Computed values

Li2NaTaS4 (P-42m), +1.5% biaxial strain in the (001) plane by PBEsol0 → computed direct gap Eg,dir 5.001 eV
Ga4GeSb2Se (I-42m) by HSE06 → computed direct gap Eg,dir 0.617 eV, reciprocal of the direction-averaged inverse hole effective mass 0.100 m_0
NaCa2AlS4 (I-42m) by r2SCAN → computed direct gap Eg,dir 3.990 eV
anatase-type ZrO2, +2.4% biaxial strain in the (110) plane by r2SCAN → computed direct gap Eg,dir 4.590 eV [lab value: unstrained ZrO2 (monoclinic, P21/c): smallest direct gap 5.3 eV (electron energy loss spectroscopy)]
RbSrCaO6I (R3), at 5 GPa by PBEsol+D3(BJ) → computed direct gap Eg,dir 3.450 eV
Mg6ZrO8 (Fm-3m) by HSE06 → computed direct gap Eg,dir 6.299 eV
Rb3NbSeTe3 (R3m) by evGW0@r²SCAN → computed direct gap Eg,dir 2.914 eV
Ba2SrPbSe4 (P2/m), +0.75% biaxial strain in the (001) plane by r2SCAN → computed direct gap Eg,dir 2.639 eV